Simulation summary

PET-OMat-S (machine-learned potential) predicts that Fe (space group #139) (biaxial ε∥ = -2.4%, (110) plane) has a volume of 10.1 Å³/atom. As measured, unstrained Fe (Im-3m) has a volume of 11.78 Å³/atom (diffraction).

MACE-MPA-0+D3(BJ) (machine-learned potential) predicts that Mg2O6SnZr (space group #87) has a formation energy of -2.45 eV/atom.

DFT-PBEsol predicts that CrGa8W (space group #12) has a net magnetic moment of 0.17 μB/atom.

MACE-MPA-0 (machine-learned potential) gives BiGe2Sb3Te8 (space group #6) a bulk modulus of 39 GPa.